Simulation summary

WAl (space group P6̄m2) / DFT-PBE / lowest optical phonon at the zone centre (negative if imaginary) 178.5 cm⁻¹
Ta₃Nb₄N₇ (space group I4/mmm) / optB88-vdW / density of states within about 0.4 eV of the Fermi level 0.458 states/eV per atom
PtCu₅ (space group Cmmm), +2% uniaxial strain along [001] / revTPSS / density of states within about 0.2 eV of the Fermi level 0.315 states/eV per atom
Cu2SSe (space group P-6m2) / WC / volume 18.4 Å³ per atom
ScBN2 (space group P3m1) / rSCAN / theoretical smallest direct gap 2.316 eV
aluminum nitride (space group Fm3̄m) / DFT-PBE / shear modulus (Hill average) 220.3 GPa / Young's modulus (Hill average) 509.5 GPa / energy relative to the wurtzite structure 160.0 meV/atom / Poisson's ratio (Hill average) 0.156 / longitudinal speed of sound in a polycrystal 11.55 km/s; vs measured: AlN (P63mc): shear modulus = 137 GPa (ceramic, 298 K), longitudinal speed of sound = 10.4 km/s; AlN (hexagonal, P63mc): Young's modulus = 308 GPa (ceramic), Poisson's ratio = 0.25 (ceramic)
MgCdZn2O4 (space group Pm), +2.4% uniaxial strain along [010] / HSE06@PBE / theoretical smallest direct gap 2.322 eV
Ba₂CoWO₆ (space group Fm3̄m) / DFT (LDA) (remark: doubtful: it includes the strain energy of another functional's geometry) / formation energy -2.78 eV per atom
TiGe3Si2N8 (space group Pm) / PET-MAD-S 1.6 (machine-learned potential) / volume 11.9 Å³ per atom
ordered Mg₀.₂₅Cd₀.₅Zn₀.₂₅Se (space group Cm) / PET-OMat-S (machine-learned potential) (remark: without LO-TO splitting) / highest zone-center phonon 273 cm⁻¹
ordered CsGeCl₁.₅Br₁.₅ (space group Cm), at 1 GPa / DFT-PBEsol / longest distance from Br to its first shell of neighbours 2.674 Å / change in volume -5.157 %
PdCrO₂ (space group C2/m), -1.5% uniaxial strain along [010] / DFT-PBE / volume 11.3 Å³ per atom
MoSb₂ (space group Pnnm), -1.6% biaxial strain in the (001) plane / PET-OMat-S (machine-learned potential) / volume 23.8 Å³ per atom
PbFe₂OS₂ (space group Pmmn) / DFT-PBEsol / density of states within about 0.4 eV of the Fermi level 0.707 states/eV per atom / spin polarisation near the Fermi level 4.57 % / largest spin moment on one atom 2.365 μB
breithauptite (nickel antimonide) (space group P6₃/mmc), -1% biaxial strain in the (0001) plane / PET-MAD-S 1.6 (machine-learned potential) / volume 16.9 Å³ per atom; vs measured: unstrained NiSb (P63/mmc): volume = 17.28 Å³/atom (diffraction)
ferrous fluoride (space group P4₂/mnm) / AM05 (remark: not the ground state) / magnetic moment 1.33 μB per atom; vs measured: FeF2 (amorphous): saturation moment per atom = 1.3 μB (film, approximate; saturated at high field, below 21 K, magnetization)
RuCoRh (space group I4mm), on the lattice of RuCoNi / DFT-PBE (remark: doubtful) / magnetic moment 0.08 μB per atom
double perovskite barium magnesium tungstate (space group Fm3̄m), -4.5% uniaxial strain along [001], other dimensions held / MACE-MPA-0 (machine-learned potential) (remark: without LO-TO splitting) / highest zone-center phonon 824 cm⁻¹; vs measured: unstrained Ba2MgWO6 (ordered perovskite, Fm-3m): highest zone-centre phonon = 817 cm⁻¹ (nu1 mode of WO6 octahedron, Raman)
rutile germania, at 3 GPa / DFT-PBEsol / lattice constant a 4.402 Å / lattice constant c 2.881 Å / density 6.224 g/cm³ / mean distance to the nearest neighbour 1.881 Å / shortest distance from O to its first shell of neighbours 1.881 Å / longest distance from O to its first shell of neighbours 1.904 Å; vs measured: GeO2 (tetragonal, P42/mnm) at ambient pressure: a = 4.404, c = 2.858 Å; GeO2 (α, tetragonal, P42/mnm) at ambient pressure: density = 6.239 g/cm³ (293 K)
Li₂PbGeS₄ (space group C2/m) / PET-OMat-S (machine-learned potential) / volume 20.9 Å³ per atom
Co₂InNi (space group Cmmm), on the lattice of Co2PdNi / PW91 / theoretical band gap 0.00 eV
Cu3Au-type PdCu₃ / DFT (LDA) / volume 11.7 Å³ per atom; vs measured: volume = 12.56 Å³/atom (diffraction)
spinel magnesium gallate (space group Fd3̄m), -1% biaxial strain in the (001) plane / GFN1-xTB (tight binding) / energy relative to the unstrained cell 0.633 meV/atom / mean in-plane stress, positive in tension -0.932 GPa
CoPt (space group Pm3̄m) / DFT-PBEsol / formation energy 0.12 eV per atom; vs measured: CoPt (P4/mmm): formation enthalpy = -25 kJ/mol (thermochemical compilation)
ordered In₀.₇₅Al₀.₂₅Sb (space group Cm), +3% biaxial strain in the (010) plane, other dimensions held / PET-OMat-S+D3(BJ) (machine-learned potential) / energy relative to the unstrained cell 17.88 meV/atom / mean in-plane stress, positive in tension 2.672 GPa
ordered Ta₀.₅Nb₀.₅WS₄ (space group Pmm2) / DFT (r2SCAN) / density of states within about 0.4 eV of the Fermi level 0.331 states/eV per atom
Cd₂ZnS₂Se (space group Imm2) / TASK / theoretical smallest direct gap 2.624 eV
Sc₄In₃N₇ (space group C2/m) / DFT-PBE / lattice constant a 10.30 Å / lattice constant b 4.598 Å / lattice constant c 7.271 Å / density 6.071 g/cm³ / mean distance to the nearest neighbour 2.244 Å / β of the conventional cell 98.48 °
zincblende aluminium phosphide, +1% biaxial strain in the (110) plane / DFT-PBEsol / lowest optical phonon at the zone centre (negative if imaginary) 424.3 cm⁻¹ / mean electronic relative permittivity 8.349 / long-wavelength refractive index (mean over directions) 2.889; vs measured: unstrained AlP (sphalerite, F-43m): electronic permittivity = 7.5 (derived from refractive index measurements); unstrained AlP (zincblende, F-43m): refractive index = 3 (298 K)
Ge3Si (space group R3m) / DFT-PBE (remark: without LO-TO splitting) / highest zone-center phonon 382 cm⁻¹
B8 ferrous oxide, +3% uniaxial strain along [11-20] / DFT-PBEsol / density of states within about 0.2 eV of the Fermi level 0.816 states/eV per atom / mean Fermi velocity 1.902 10⁵ m/s / largest spin moment on one atom 3.353 μB; vs measured: FeO (Fm-3m): ordered moment = 4.03 μB (for Fe, for the composition Fe₀.₉₉O, at 8 K, by neutron diffraction, on a powder)
Fe₂MnPd₃Ni₂ (space group Amm2) / PET-OMat-S (machine-learned potential) (remark: not the ground state; without LO-TO splitting) / highest zone-center phonon 245 cm⁻¹